formula	symmetry	method	remark	computed direct gap Eg,dir [eV]	observed
AgInS₂	R3̄m	HSE06@PBE	doubtful: the step to a band edge, which was taken from another method's bands, may not hold here	1.090	AgInS2 (I-42d): band gap = 1.87 eV (300 K)
HfO2	Pbca	DFT-PBEsol	-	3.825	HfO2 (monoclinic, P21/c): smallest direct gap = 5.61 eV (powder, 300 K, diffuse reflectance)